First-principles data

Within r2SCAN+rVV10, LuHBr [R-3m] is found to have an ionisation energy of a free-standing layer of 2.92 eV, a vacuum level offset ΔE_vac between the two sides of an isolated layer of 0.00 eV, a computed bulk-to-monolayer band-gap widening of 0.00 eV, a total magnetic moment per area of an isolated single layer of 0 μB per nm² and an E_exfol of 15.5 meV/Å^2. Within PBE, Tl3Lu [Pm-3m] is found to have an atomic volume of 26.9 Å³ per atom. Experiment gives it a volume of 25.18 Å³/atom (diffraction). Mn2CsSb2 [I4/mmm] was studied in PBE, where its atomic volume equals 30.6 Å³ per atom. Within HSEsol, CsRbS [P63/mmc] is found to have a computed VBM–CBM gap of 2.85 eV. Within r2SCAN, SnNi6S2 [I4mm] (remark: the magnetic order is undecided) is found to have a net magnetization of 0.02 μ_B/atom. Cu2B2S3 [C2/m] was studied in r2SCAN, where its D_calc equals 3.83 g cm⁻³ and its crystal binding energy relative to isolated atoms equals 4.48 eV per atom. Within r2SCAN+U, NiK2F5 [Immm] is found to have a computed VBM–CBM gap of 1.82 eV. rhombohedral Li3Fe2P3O12 was studied in r2SCAN+U, where its formation energy from the elements equals -2.38 eV per atom. Within PBE, AgBa2BiO6 [R-3] is found to have a D_calc of 7.35 g cm⁻³, an E_hull (compound itself excluded from the hull) of 69 meV per atom, a crystal binding energy relative to isolated atoms of 4.21 eV per atom and an electronic density of states at the Fermi level N(EF) of 0.31 per eV per atom. Within r2SCAN+U, Sr2Co2O5 [Ima2] is found to have a D_calc of 5.24 g cm⁻³ and an E_hull (compound itself excluded from the hull) of 28 meV per atom. Within r2SCAN+U+rVV10, MnCo2ZnO4 [R-3m] is found to have a maximum magnetic moment on an individual atom of 4.20 μ_B and a magnetization of 0.00 T. Within r2SCAN, TaCo2B4 [P-4m2] is found to have an atomic volume of 8.4 Å³ per atom. Within r2SCAN, Fe2Rb6Ge5As7 [Cm] is found to have an atomic volume of 27.7 Å³ per atom. Within PBE, W2Fe3Ni [P63/mmc] is found to have a net magnetization of 0.00 μ_B/atom. USiB [Pnma] was studied in r2SCAN, where its net magnetization equals 0.00 μ_B/atom. BeOsV2P2 [P-4m2] was studied in r2SCAN+rVV10, where its D_calc equals 8.42 g cm⁻³, its crystal binding energy relative to isolated atoms equals 5.47 eV per atom and its electronic density of states at the Fermi level N(EF) equals 0.55 per eV per atom.